Crystal, Space group, System, expt., Theory, Remark, Highest zone-center phonon frequency [cm-1]
zircon-type BiVO4, -, "ε_biax = +2.25% in the (001) plane, all other strains zero", unstrained BiVO4 (I41/amd): highest zone-centre phonon = 858 cm⁻¹ (Raman), r2SCAN, without LO-TO splitting, 850
Rb2NaCaF6, Fm-3m, at 9 gigapascals, -, PET-OMAD-S (machine-learned potential), without LO-TO splitting, 536
BaNiSn3, I4mm, (001) in-plane biaxial strain of +2%, -, PBEsol, without LO-TO splitting, 200
RbNaMgO2, C2/c, at 20 gigapascals, -, PBEsol, without LO-TO splitting, 749
ZrCl3Br, Pmn2_1, with the lattice vectors of SnCl3Br, -, MACE-MPA-0+D3(BJ) (machine-learned potential), without LO-TO splitting, 407
KHCl2, R-3m, -, -, BEEF-vdW, without LO-TO splitting, 768
SC16 GaAs, -, -, GaAs (F-43m): highest zone-centre phonon = 268.2 cm⁻¹ (far-infrared ellipsometry), r2SCAN, without LO-TO splitting, 254
TiPt5, Cmmm, -, -, r2SCAN, without LO-TO splitting, 226